Calculated properties

anti-CdI2-type silver subfluoride was studied in r²SCAN, where its light transmittance τv of a 10 nm layer equals 92 %, its hyperbolic window width equals 1.27 eV and its average interband ε₂ between 800 and 2500 nm equals 0.00.

Within r²SCAN, Hf3IrCu2 (P-3m1) is found to have an average atomic basin volume of hafnium from Bader analysis of 14.1 Å3, an average atomic basin volume of iridium from Bader analysis of 26.2 Å3 and an average atomic basin volume of copper from Bader analysis of 16.7 Å3.

Ag2Ga3Al6 (R-3m) was studied in r²SCAN, where its 450 nm reflectance equals 87 %, its 550 nm reflectance equals 89 %, its 633 nm reflectance equals 89 % and its 650 nm reflectance equals 89 %.

CaIrSb (Pnma) was studied in r²SCAN, where its iridium 5d occupation number per atom equals 8.5, its occupied Ir 5d band center relative to the Fermi level equals -2.35 eV, its antimony 5s occupation number per atom equals 1.6, its occupied Sb 5s band center relative to the Fermi level equals -10.17 eV, its antimony 5p occupation number per atom equals 3.8 and its occupied Sb 5p band center relative to the Fermi level equals -3.75 eV.

Ni2PtAu (P4/mmm) was studied in r²SCAN, where its g(EF) equals 0.96 per eV per atom.

Within r²SCAN, CeAlSi2 (P-3m1) is found to have a mean net atomic charge of Ce from Bader analysis of 1.38 e, a mean net atomic charge of Al from Bader analysis of 1.83 e and a mean net atomic charge of Si from Bader analysis of -1.61 e.

Within r²SCAN+U, MnV2SbO8 (Cmmm) is found to have a bulk modulus B0 of 232 GPa.

rubidium neodymium tetraphosphate (P21/c) was studied in r²SCAN, where its rubidium 4p occupation number per atom equals 6.0, its occupied Rb 4p band centre relative to the VBM equals -8.07 eV, its neodymium 5d occupation number per atom equals 1.1, its occupied Nd 5d band centre relative to the VBM equals -3.31 eV, its phosphorus 3p occupation number per atom equals 1.1 and its occupied P 3p band centre relative to the VBM equals -5.34 eV.

In the lab, NiAsS (P213) shows a volume of 15.34 Å³/atom (diffraction). Within r²SCAN, nickel arsenic sulfide (P21/c) is found to have a V/N of 16 Å^3/atom.

Sr4GeP4 (P-43n) was studied in r²SCAN+rVV10 shifted to the HSE06 gap, where its long-wavelength refractive index equals 2.75, its electronic dielectric constant equals 7.59, its optical constant n at 589 nm equals 3.33, its E_onset (direct absorption, α = 1/μm) equals 1.98 eV, its theoretical onset–gap separation (E_onset − E_gap) equals 0.23 eV and its E_onset (direct absorption, α = 10/μm) equals 2.37 eV.

Within r²SCAN, Sr3Ca12Ag (P4/mmm) is found to have a g(EF) of 1.17 per eV per atom.

MgScGaCl6 (P-31c) was studied in r²SCAN+rVV10, where its average atomic basin volume of magnesium from Bader analysis equals 5.5 Å3, its average atomic basin volume of scandium from Bader analysis equals 9.6 Å3, its average atomic basin volume of gallium from Bader analysis equals 23.3 Å3 and its average atomic basin volume of chlorine from Bader analysis equals 31.6 Å3.